Simulation summary

Within PBE0, monoclinic SnCdNa₂S₄ in C2, no. 5 is found to have a heat of formation of -0.9 eV per atom.
Within vdW-DF3-opt2, NaGe3P3 in Pmc21 is found to have an atomic volume of 22 Å³ per atom. Experiment gives it a volume of 22.51 Å³/atom (93 K, diffraction).
Within r2SCAN+D4, GaN is found to have a lattice constant a of 3.173 Å and a unit cell dimension c of 5.166 Å. When it is measured, a = 3.189, c = 5.186 Å (hexagonal).
rhombohedral Co₃Lu in R3̄m, no. 166 was studied in PBEsol, where its heat of formation equals -0.2 eV per atom.
magnetite (Fe3O4) in Fd-3m was studied in r2SCAN0, where its atomic volume equals 11 Å³ per atom. Experiment gives it a volume of 10.58 Å³/atom (293 K, diffraction).
Within PBE+D3, NaCl-type CsH is found to have a lattice constant a of 6.317 Å. As measured, it has a = 6.389 Å (rock-salt).
Within r2SCAN+D3, Nb5Ge3 in I4/mcm is found to have a magnetic moment per atom of 0.0 μB/atom.
KBH4 in P42/nmc was studied in r2SCAN+rVV10, where its theoretical E_gap equals 6.4 eV.
NaCl-type ThN was studied in PET-OMATPES (a learned potential that was trained on r2SCAN), at its own relaxed structure and not DFT's, where its atomic volume equals 17 Å³ per atom. Measurements on it find a volume of 17.07 Å³/atom (diffraction).
Within RPBE, natalyite (VNaSi₂O₆) is found to have a lattice constant a of 9.885 Å, a length of lattice vector b of 8.895 Å, a unit cell dimension c of 5.408 Å and a β of 106.76 degrees. As measured, it has a = 9.634, b = 8.741, c = 5.296 Å (on the paper's own axes).
Within revPBE, monoclinic InCdCsTe₃ in C2/c, no. 15 is found to have a lattice constant a of 13.079 Å, a length of lattice vector b of 13.079 Å, a unit cell dimension c of 25.362 Å and a β of 97.41 degrees.
orthorhombic MgBaF₄ in Cmc2₁, no. 36 was studied in PBE, where its single-crystal elastic constant C33 equals 92.2 GPa, its single-crystal elastic constant C44 equals 18.8 GPa and its single-crystal elastic constant C66 equals 28.2 GPa.
Within revTPSS, inverse Heusler Fe2CoSi in F-43m is found to have an atomic volume of 11 Å³ per atom.
Within HSE06+D3, trigonal Cd₂EuP₂ in P3̄m1, no. 164 is found to have a magnetic moment per atom of 1.4 μB/atom. In experiments on it, the saturation moment per atom is 1.38 μB (trigonal CaAl2Si2-type, 1.8 K, magnetometry).
NaInSe2 in R-3m (on the r2SCAN structure) was studied in r2SCAN0, where its theoretical E_gap equals 2.8 eV.
Within vdW-DF-cx, trigonal MgBr₂ in P3̄m1, no. 164 is found to have a heat of formation of -1.5 eV per atom. When it is measured, the formation enthalpy is -524.3 kJ/mol (hexagonal, 298 K).
zinc-blende CuBr was studied in HSE06, where its heat of formation equals -0.5 eV per atom. Experimentally, it has a formation enthalpy of -104.6 kJ/mol (sphalerite).
Within CAM-B3LYP, monoclinic NaAsS₂ in P2₁/c, no. 14 (structure relaxed at the r²SCAN level) is found to have a theoretical E_gap of 4.6 eV. As measured, NaAsS2 (P21/c) has a band gap of 2.23 eV.
Within LDA, hexagonal ReB₄ in P6₃/mmc, no. 194 is found to have a heat of formation of -0.2 eV per atom.
Within revPBE+D3, orthorhombic BaV₂O₈Se in Pnma, no. 62 is found to have a heat of formation of -2.0 eV per atom.
Within PBE0, 3R-InCuO₂ is found to have an atomic volume of 14 Å³ per atom. In the lab, it shows a volume of 13.60 Å³/atom (diffraction).
Within HSEsol, monoclinic Nb₃Se₅Cl₇ in P2₁/m, no. 11 is found to have an atomic volume of 26 Å³ per atom. In experiments on Nb3Se5Cl7 (P21/m), the volume is 24.81 Å³/atom (diffraction).
perovskite ZnKF₃ in Pm3̄m, no. 221 was studied in PBE+D3, where its theoretical Eg (direct) equals 5.41 eV.
Within B3LYP, monoclinic Ga₂BaGe₂O₈ in P2₁/c, no. 14 is found to have a heat of formation of -2.2 eV per atom.
Within PBE+D3, L12 Pt₃Co is found to have an atomic volume of 14 Å³ per atom. When it is measured, the volume is 14.06 Å³/atom (diffraction).
Within revTPSS, pyrite-type MnTe2 in Pa-3 is found to have a heat of formation of -0.2 eV per atom. In the lab, it shows a formation enthalpy of -124.7 kJ/mol (powder, 298 K, EMF with liquid electrolyte).
YAG (Al₅Y₃O₁₂) was studied in r2SCANh, where its lattice constant a equals 11.984 Å. As measured, Al5Y3O12 (Ia-3d) has a = 12.002 Å (garnet).
Within r2SCAN, Reuss's bound, as under hydrostatic pressure, magnesite (MgCO3) in R-3c is found to have a bulk modulus B0 of 116 GPa. In experiments on it, the bulk modulus is 117 GPa.
Pb4V2O4(Se2O5)(SeO3)4 in Fdd2 was studied in r2SCAN+D3, where its theoretical Eg (direct) equals 2.52 eV.
Within revPBE+D3, monoclinic V₄Ba₃O₁₃ in C2/c, no. 15 is found to have an optical dielectric constant of 3.47.
AlB2-type HfB₂ was studied in revPBE, where its atomic volume equals 10 Å³ per atom. Measurements on it find a volume of 9.90 Å³/atom (diffraction).
erlichmanite (OsS₂) was studied in PBE, where its atomic volume equals 15 Å³ per atom. Measurements on it find a volume of 14.79 Å³/atom (diffraction).